Calculated properties

Crystal  Space group  Case  Functional  Remark  Result  measured
Ti-Ta-Co-Cu compound TiTa3Co7Cu  #156  Fe(Co) (next to 6 Co), 1 in 21  DFT (r2SCAN)  doubtful  lattice parameter along the a axis 4.747 Å; cell length c 7.903 Å; doped-site bond distance d_avg, averaged over the 6 nearest neighbours 2.434 Å; relative change in mean atomic volume 0.192 %  -
Nb8CN3  #164  Cl(N) (site 2 of 2), 1 in 12  DFT (r2SCAN)  -  DOS near EF (about ±0.4 eV) 0.451 states/eV per atom  -
TiIr2Cu  P4/mmm  neutral Ir vacancy, 32-atom cell, from the pure elements  DFT (PBEsol)  -  formation enthalpy 2.1 eV  -
Sc-Au-Ga compound Sc6Au5Ga  #12  neutral V(Au) (12-fold site), 36-atom cell  DFT (PBEsol)  -  DOS near EF (about ±0.4 eV) 0.828 states/eV per atom  -
cesium palladium telluride (CsPdTe)  #12  -  DFT (r2SCAN)  -  lattice parameter along the a axis 14.35 Å; lattice parameter b 4.677 Å; cell length c 6.881 Å; ρ 5.515 g cm⁻³; mean NN distance 2.900 Å; β (conventional cell) 106.9 degrees  -
copper niobium oxide (Cu3Nb2O8)  #2  (0 0 1) surface plane, 11.5 Å film  hybrid DFT (HSE06)  not the ground state  calculated bandgap 3.0 eV  Cu3Nb2O8 (P-1): band gap = 2.5 eV (film, 145 nm, 295 K, UV-vis absorption edge)
lanthanum nickel germanide (LaNiGe2)  #62  (0 0 1) surface plane, 10.5 Å film  DFT (PBEsol)  -  γ_surf 1.3 J/m^2  -
Ba-Mg-Au-Ga compound BaMgAu2Ga  #119  (1 0 0) surface plane, 4.4 Å film  r2SCAN+SOC  -  vacuum work function 2.6 eV  -
NiAs-type IrSb  -  -  DFT (r2SCAN)  -  volume 20 A^3/atom  -
Ag-Cu compound Ag7Cu2  #12  -  HSE12s  -  DOS near EF (about ±0.2 eV) 0.228 states/eV per atom  -
Ba3NF3  P21/m  (010) surface, 4.0 Å film  PET-MAD-S 1.6 (machine-learned potential)  -  γ_surf 0.4 J/m^2  -
Eu2H3Br  #164  -  r2SCAN-L  -  magnetization M 2.3 μ_B/atom  -
niobium selenide (Nb5Se4)  #87  Au(Nb) (12-fold site), 1 in 15  hybrid DFT (HSE06)  -  DOS near EF (about ±0.4 eV) 0.399 states/eV per atom  -
La-Au-Cu compound La4Au3Cu  #25  -  DFT (PBEsol)  -  volume 26 A^3/atom  -
LaYScAlO6  #146  -  DFT (PBEsol)  -  volume 12 A^3/atom  -
Ti-Mn-Ru-Al compound TiMnRuAl  #216  -  hybrid DFT (HSE06)  -  calculated bandgap 0.0 eV  -
Mn3Fe4  R3  Ru substituting for Fe (site 2 of 2), 1 in 20  DFT (r2SCAN)  doubtful  lattice parameter along the a axis 11.09 Å; cell length c 2.547 Å; doped-site bond distance d_avg, averaged over the 8 nearest neighbours 2.573 Å; relative change in mean atomic volume 15.30 %  -
cubic TiAl3  -  Pb(Ti), 25% Pb  r2SCAN+SOC  -  DOS near EF (about ±0.4 eV) 0.446 states/eV per atom  -
Ir6CoNi  C2/m  neutral Ir vacancy (next to 2 Co, 8 Ir and 2 Ni), 32-atom cell  DFT (PBEsol)  -  DOS near EF (about ±0.4 eV) 1.246 states/eV per atom; spin polarization around the Fermi energy -2.43 %; net spin magnetic moment per cell 7.671 μ_B; highest spin moment of any atom 1.482 μ_B  -
BaPdRhGe2  I-4m2  neutral Rh vacancy, 25-atom cell  DFT (r2SCAN)  -  DOS near EF (about ±0.4 eV) 0.470 states/eV per atom  -
ordered Hf0.625Zr0.375C  #156  neutral V(C) (site 8 of 8), 48-atom cell, from the pure elements  rev-vdW-DF2  doubtful: it includes the strain energy of another functional's geometry  formation enthalpy 1.1 eV  -
hafnium iron germanide (HfFeGe)  #129  (0 0 1) surface plane, 12.4 Å film  r2SCAN-L  doubtful: it includes the strain energy of another functional's geometry  γ_surf 1.1 J/m^2  -
ordered GaSe0.125S0.875  #8  -  BLYP+D3(BJ)  doubtful: it includes the strain energy of another functional's geometry  ΔHf -0.8 eV per atom  -
Ba5As2  C2/c  -  SevenNet-l3i5 (machine-learned potential)  -  GH 10.11 GPa; Young's modulus (Voigt–Reuss–Hill average) 24.78 GPa; Poisson's ratio νH in the Hill approximation 0.226  -
strontium ruthenium germanide (SrRu2Ge2)  #139  (1 0 0) surface plane, 6.4 Å film  TASK  -  calculated bandgap 0.0 eV  -
niobium titanium carbide (NbTi2C3)  #164  (10-10) surface plane, 10.7 Å film  HSE12  doubtful: it includes the strain energy of another functional's geometry  γ_surf 4.0 J/m^2  -
ordered Hf0.5Ti0.5VSe4  #12  2D sheet, 1 layer  rVV10  -  ΔHf -0.8 eV per atom  -
sodium lithium telluride (NaLiTe)  #129  (1 0 0) surface plane, 9.0 Å film  rMS-RPBEl  -  E_vac − E_CBM 1.9 eV  -
lanthanum copper oxide (LaCu2O4)  #88  -  DFT (r2SCAN)  -  lattice parameter along the a axis 5.875 Å; cell length c 9.753 Å; ρ 6.512 g cm⁻³; mean NN distance 1.978 Å; mean bond length at the La site for 8-fold coordination 2.515 Å  -
Co-Pt-Ni compound Co5Pt4Ni4  #87  (1 0 1) surface plane, 10.2 Å film  DFT (r2SCAN)  -  vacuum work function 4.5 eV  -
Ta2NiGe  P21/m  -  OFR2  doubtful: it includes the strain energy of another functional's geometry  ΔHf -0.3 eV per atom  -
strontium scandium copper telluride (SrScCuTe3)  #11  (0 1 0) surface plane, 6.3 Å film  hybrid DFT (HSE06)  -  calculated bandgap 1.3 eV  -